DFT results

Task: estimate the PET-MAD-S 1.6 (machine-learned potential) result for Ga3AlNSbAs2 in Pm.
Answer: formation enthalpy -0.28 eV atom⁻¹

Task: estimate the HSE06 result for MgCo3Mn6O16 in P3m1 (remark: not the ground state).
Answer: formation enthalpy -1.75 eV atom⁻¹

Q: What does r2SCAN give for L10 NiFe in P4/mmm (+3% uniaxial strain along [100]) (remark: without LO-TO splitting)?
A: The top zone-centre optical mode is 303 cm^-1.

Task: estimate the r2SCAN result for In3BN2P2 in P-4m2.
Answer: density ρ 5.507 g/cm³, ⟨dNN⟩ 2.134 angstrom, a 3.553 angstrom, length of lattice vector c 10.63 angstrom and average In-site bond length (first coordination sphere) 2.174 angstrom

Q: What does PBEsol give for RbLaSe2 in P-3m1?
A: The Debye temperature ΘD from the average sound velocity is 194.7 K.

Task: estimate the PBEsol+D3(BJ) result for wurtzite-stannite copper zinc tin sulfide (remark: doubtful: it includes the strain energy of another functional's geometry).
Answer: formation enthalpy -0.53 eV atom⁻¹
Experimentally, Cu2ZnSnS4 (I-4) has a formation enthalpy of -0.6058 eV/atom.

Task: estimate the GAM result for ZnPbSn2P3Sb in P1 (-0.5% biaxial strain in the (100) plane) (remark: without LO-TO splitting).
Answer: top zone-centre optical mode 319 cm^-1

Task: estimate the r2SCANh result for RbIrTe2 in P-3m1.
Answer: calculated lowest direct bandgap 1.919 eV

Q: What does HSE06 give for Sr6SiGeO2 in Imm2 (at 0.5 GPa)?
A: The atomic volume is 25.5 Å^3/atom.

Q: What does PET-OMAD-S+D3(BJ) (machine-learned potential) give for GePTe3 in R-3 (+3% biaxial strain in the (0001) plane, other dimensions held)?
A: The softest optical mode frequency at q = 0 (negative if unstable) is 58.97 cm^-1.

Task: estimate the PET-OMat-S (machine-learned potential) result for ScNi2Al in P4/mmm (remark: without LO-TO splitting).
Answer: top zone-centre optical mode 320 cm^-1

Task: estimate the r2SCAN result for MgRh2NiC in P4/mmm (-2.4% biaxial strain in the (110) plane, other dimensions held).
Answer: ⟨dNN⟩ 2.077 angstrom, shortest bond length from Mg to its first coordination sphere 2.714 angstrom and maximum first-shell bond length around magnesium 2.860 angstrom